Q: What does r2SCAN give for CdCrSe₂ in Cm, No. 8?
A: The volume is 24.1 Å³/atom.

Q: What does r2SCAN give for BaSrB₄C₄ in I422, No. 97?
A: The volume is 12.7 Å³/atom.

Q: What does PBE give for sodium hydrogen fluoride in R-3m, No. 166?
A: The volume is 12.5 Å³/atom.
In the lab, it shows a volume of 11.98 Å³/atom (diffraction).

Task: estimate the r2SCAN result for Pd₄SbTe₇ in P3m1, No. 156.
Answer: volume 24.9 Å³/atom

Task: estimate the r2SCAN result for SrMo₆Se₂S₆ in R-3, No. 148.
Answer: volume 19.9 Å³/atom

Q: What does PBE give for ReO3-type tungstic oxide?
A: The volume is 14.0 Å³/atom.
When WO3 (P21/c) is measured, the volume is 13.22 Å³/atom (diffraction).

Task: estimate the r2SCAN+U result for CrVW₂O₈ in Cmmm, No. 65.
Answer: volume 10.8 Å³/atom

Task: estimate the r2SCAN+rVV10 result for HgBr2 in Pa-3.
Answer: volume 33.3 Å³/atom
In experiments on HgBr2 (Cmc21), the volume is 32.73 Å³/atom (diffraction).

Task: estimate the r2SCAN result for LiBe2(BO3)F2 in P21.
Answer: volume 10.4 Å³/atom

Q: What does r2SCAN give for LiPdGaF₆ in P-31c, No. 163?
A: The volume is 11.3 Å³/atom.

Q: What does r2SCAN give for SrNi₃Ge₂ in P6₃/mmc, No. 194?
A: The volume is 16.6 Å³/atom.

Q: What does r2SCAN give for cesium perchlorate in P4/nmm, No. 129?
A: The volume is 18.5 Å³/atom.
Measurements on CsClO4 (F-43m) find a volume of 21.01 Å³/atom (diffraction).

Q: What does r2SCAN+rVV10 give for Be₁₃Al in Fm-3c, No. 226?
A: The volume is 8.9 Å³/atom.

Task: estimate the PBE result for Zr₂GaB₂ in P-6m2, No. 187.
Answer: volume 14.4 Å³/atom

Q: What does r2SCAN give for CaMg₂FeH₈ in P-3m1, No. 164?
A: The volume is 8.7 Å³/atom.

Q: What does r2SCAN give for LiTaNi4 in F-43m (no spin)?
A: The volume is 11.9 Å³/atom.

Q: What does PBE give for rock-salt cesium fluoride?
A: The volume is 28.6 Å³/atom.
In experiments on CsF (Fm-3m), the volume is 27.11 Å³/atom (diffraction).

Task: estimate the r2SCAN result for CaLaCd₂ in Fm-3m, No. 225.
Answer: volume 29.1 Å³/atom

Q: What does r2SCAN give for YBeB₃ in P4/mbm, No. 127?
A: The volume is 11.4 Å³/atom.

Q: What does r2SCAN give for sodium cyanate in R3m, No. 160?
A: The volume is 13.9 Å³/atom.
When it is measured, the volume is 13.93 Å³/atom (diffraction).

Q: What does PBE give for Ge₃Ir₂S₃ in R-3, No. 148 (spin-restricted)?
A: The volume is 18.6 Å³/atom.

Task: estimate the r2SCAN+rVV10 result for Mg₂HgZn₂Se₅ in I-4m2, No. 119.
Answer: volume 25.1 Å³/atom

Task: estimate the PBE result for pentavanadium trisilicide in I4/mcm, No. 140.
Answer: volume 13.0 Å³/atom
Measurements on it find a volume of 13.21 Å³/atom (diffraction).

Task: estimate the r2SCAN+rVV10 result for Cs₂HgZnF₆ in R-3m, No. 166.
Answer: volume 17.6 Å³/atom

Q: What does r2SCAN+rVV10 give for C15 HfW₂ in Fd-3m, No. 227?
A: The volume is 18.1 Å³/atom.
Measurements on it find a volume of 18.16 Å³/atom (diffraction).

Q: What does r2SCAN give for CoGeN₂ in Pna2₁, No. 33?
A: The volume is 11.2 Å³/atom.

Task: estimate the r2SCAN result for Ni₄TeS₇ in R3, No. 146.
Answer: volume 16.4 Å³/atom

Q: What does r2SCAN+rVV10 give for Ag₃Au₂In₅Se₁₀ in C2, No. 5?
A: The volume is 27.1 Å³/atom.

Task: estimate the r2SCAN result for Re3Rh in P63/mmc.
Answer: volume 14.4 Å³/atom

Task: estimate the r2SCAN+U+rVV10 result for Cs₂MnPdCl₆ in I4/mmm, No. 139.
Answer: volume 26.9 Å³/atom

Q: What does PBE give for UMnB₄ in Cmmm, No. 65?
A: The volume is 9.5 Å³/atom.

Q: What does r2SCAN+rVV10 give for NaLiFe₂Se₄ in I-4, No. 82?
A: The volume is 24.4 Å³/atom.